According to hybrid DFT (HSE06), MgAlInS4 (Imma) has a theoretical band gap of 2.6 eV.
At the DFT (r2SCAN) level, Ir-site Rh in skutterudite IrSb$_{3}$ (substituted fraction x = 1/8) shows a lattice constant a of 9.326 Å, a mean distance from the doped site to its 6 nearest neighbours of 2.627 Å and a change in volume per atom of -0.064 %.
In the lab, YBi (Fm-3m) shows a band gap of 0 eV (metallic, no gap). At the RPBE level, B1 YBi shows a theoretical band gap of 0.0 eV.
According to DFT (LDA), the KHg$_{2}$ (110) surface (Imma) (film thickness 4.3 Å) has a density of states within about 0.2 eV of the Fermi level of 0.590 states/eV per atom.
At the DFT (PBEsol) level, Si-site As (next to 1 Pd and 5 Pt) in Pt$_{3}$PdGe$_{2}$Si$_{2}$ (Pm) (25% As substitution) shows a lattice constant a of 5.690 Å, a lattice constant b of 3.650 Å, a lattice constant c of 6.083 Å, a mean distance from the doped site to its 6 nearest neighbours of 2.601 Å and a change in volume per atom of 1.845 %.
At the PBE+D3(BJ) level, TiSn2S6 (C2/m) shows a formation energy of -0.8 eV/atom.
At the DFT (r2SCAN) level, ordered SnS$_{1.25}$Te$_{0.5}$Se$_{0.25}$ (Cm) shows a density of states within about 0.4 eV of the Fermi level of 0.110 states/eV per atom.
When bulk SnO2 (tetragonal, P42/mnm) is measured, the band gap is 3.6 eV. According to HSE06@PBE, the tetragonal rutile SnO$_{2}$ (100) surface (film thickness 9.7 Å) has a theoretical smallest direct gap of 2.921 eV.
At the EAM (force field) level, a neutral native Cu interstitial in hcp Cu (P6$_{3}$/mmc) (vs. pure elements, 36 atoms/cell) shows a formation energy of 3.4 eV.
According to DFT (PBE), a neutral Al-on-Co antisite in B2 CoAl (Pm-3m) (32-atom cell, Co-rich) has a formation energy of 3.1 eV.
At the DFT (PBEsol) level, Li-site Na (3-fold site) in ordered LiCd$_{0.5}$Zn$_{0.5}$F$_{3}$ (R3) (substituted fraction x = 1/8) shows a substitution energy of 0.6 eV.
According to r2SCAN+rVV10, the (11-20) surface of Y2ScGaN4 (R3m) (4.9 Å film) has a theoretical smallest direct gap of 0.634 eV.
Experiment gives AlAs (F-43m) a band gap of 2.2 eV (0 K). At the GW (G0W0 from PBE) level, AlAs shows a theoretical band gap of 1.9 eV.
According to DFT (PBEsol), a (110) thin film of TiNbRu$_{2}$ (around 9 angstroms thick, outermost ruthenium swapped out for cobalt) has a theoretical band gap of 0.0 eV.
At the DFT (PBEsol) level, a neutral native Zn interstitial in MgZn$_{2}$O$_{3}$ (P3m1) (vs. pure elements, 36 atoms/cell) shows a formation energy of 3.3 eV.
According to r2SCAN+rVV10, a sheet of InSbSTe2 (R3m) (1 layer) (remark: doubtful: it includes the strain energy of another functional's geometry) has a formation energy of -0.3 eV/atom.